Simulation summary

Within GGA-PBE, Mg3ZnS4 in Pm-3m (on the lattice of Mg3ZnSe4) is found to have a mean nearest-neighbour distance of 2.737 Å and an average S-site bond length (6 nearest neighbors) of 2.737 Å.

A sheet of MoPtSe2Te2 (on the lattice of ZrPtSe2Te2) was studied in GGA-PBEsol (remark: doubtful), where its electron work function equals 4.55 eV.

Within DFT-LDA, Sn2Ge3C3 in #6 (remark: doubtful: it relaxed to a cell whose proportions differ from the given one's by over 8%) is found to have an atomic volume of 16.0 Å^3/atom.

Hf2N2S in #71 was studied in GGA-PBEsol (remark: without LO-TO splitting), where its highest optical phonon frequency at Γ equals 678 cm-1.

Within GGA-PBEsol, InHF2 in #123 (+3% (001) biaxial strain) is found to have a static dielectric constant ε_0 of 11.3.

A two-dimensional structure of WSSe (biaxial strain ε_∥ = +3%) was studied in AM05 (remark: doubtful), where its electron affinity (EA) equals 3.79 eV.

Within PBE+SOC, SnZrGe2 in #156 is found to have a calculated band-gap energy of 0.00 eV.

Within rigid-ion Morse (force field), Ge3SiO8 in #3 (+3% strain applied along the [100] axis) is found to have an atomic volume of 9.3 Å^3/atom.

Within LAK, InCu2 in #164 (lattice fixed to that of AgCu2) (remark: doubtful) is found to have an average electron speed at the Fermi level of 9.648 10⁵ m/s.

AlBiO3 in Pm-3m (on the lattice of TiBiO3) was studied in HSE, where its calculated lowest direct band-gap energy E_dir equals 2.917 eV.

trigonal tellurium (-2.4% (0001) biaxial strain) was studied in PBE+D3, where its atomic volume equals 32.7 Å^3/atom. In the lab, unstrained Te (P3121) shows a volume of 33.94 Å³/atom (diffraction).

rock-salt yttrium arsenide in #225 (-0.75% strain applied along the [001] axis) was studied in GGA-PBE (remark: without LO-TO splitting), where its highest optical phonon frequency at Γ equals 187 cm-1.